Calculated properties

Crystal; Space group; Case; measured; Functional; Calculated widest band gap in the vicinity of the Fermi level [eV]; Calculated gap between the highest occupied and lowest unoccupied levels [eV]
Ge5Si3; P-4m2; neutral Si-on-Ge antisite (site 1 of 3), 32-atom cell; -; HSE; 0.988; 0.988
In₆AlN₇; R3m, #160; Sn-on-Al substitution, 1/4 substitution; -; HSE; 0.332; 0.000
Y3GaS6; Cmc21; In substituting for Ga, 1 in 4; undoped Y3GaS6 (Cmc21): band gap 2.88 eV (powder, optical absorption edge); HSE; 3.106; 3.106
Ba₂LaTaO₆; C2/m, #12; -; -; BLYP; 3.685; 3.685